Calculated properties

Calculations on smithsonite (ZnCO3) with PBEsol yield a lowest optical phonon at the zone centre (negative if imaginary) of 145.9 cm⁻¹, a mean lattice thermal conductivity at 300 K of 4.804 W/(m K), a lattice thermal conductivity across the c axis at 300 K of 4.724 W/(m K), a lattice thermal conductivity along the c axis at 300 K of 4.962 W/(m K) and a mean lattice thermal conductivity at 300 K with a single isotope of each element of 4.872 W/(m K). Measurements on it find a thermal conductivity of 3.47 W/(m K) (polycrystal, 308 K, Birch-type apparatus on machined disks) and a thermal conductivity of 3.31 W/(m K) (polycrystal, 99% dense, 308 K, measured on a machined disk).

Calculations on Mg3PtAu2 in P4/mmm with r²SCAN yield an energy of formation of -0.7 eV per atom.

With AM05, we obtain for tetragonal CoNiSn4 in P4/mmm, #123 a theoretical band gap of 0.0 eV.

With r²SCAN, we obtain for CuMo5 in Cmmm a volume of 15 Å³ per atom.

With HSE06, we obtain for monoclinic Cu2CoSiS4 in Pc, #7 (remark: not the ground state) a density of 3.902 g/cm³, a mean distance to the nearest neighbour of 2.204 Å, a lattice constant a of 6.133 Å, a lattice constant b of 6.407 Å, a lattice constant c of 9.616 Å and a β of the conventional cell of 129.6 °. Experimentally, Cu2CoSiS4 (tetragonal, I-42m) has a density of 3.9764 g/cm³ (calculated from X-ray cell).

Calculations on B1 ScS (-0.75% uniaxial strain parallel to [001]) with HSE06 yield a theoretical band gap of 0.0 eV. Experimentally, unstrained ScS (Fm-3m) has a band gap of 0 eV (a metal, no gap).

With LAK, we obtain for monoclinic InAl2P2Sb in Cm, #8 (remark: doubtful) a hole mass (harmonic mean over directions) of 0.271 m_e.

Calculations on monoclinic BePb2Sn3Te6 in C2/m, #12 with PBEsol yield a volume of 30 Å³ per atom.

Calculations on LaYO2H2 in P-4m2 with r²SCAN yield a lowest optical phonon at the zone centre (negative if imaginary) of 96.54 cm⁻¹, a mean electronic relative permittivity of 4.487, a long-wavelength refractive index (mean over directions) of 2.118 and a birefringence (extraordinary less ordinary index) of 0.006.

With r²SCAN, we obtain for monoclinic RbTlPdF3Br in Pm, #6 a lattice constant a of 6.401 Å, a lattice constant b of 3.854 Å, a lattice constant c of 6.532 Å, a density of 5.654 g/cm³, a mean distance to the nearest neighbour of 2.281 Å and a β of the conventional cell of 103.7 °.

Calculations on tetragonal Ba3CaN2O in P4/mmm, #123 with HSE06 yield a lowest optical phonon at the zone centre (negative if imaginary) of -208.6 cm⁻¹.

With LDA, we obtain for RbNaMgO2 in C2/c a volume of 15 Å³ per atom.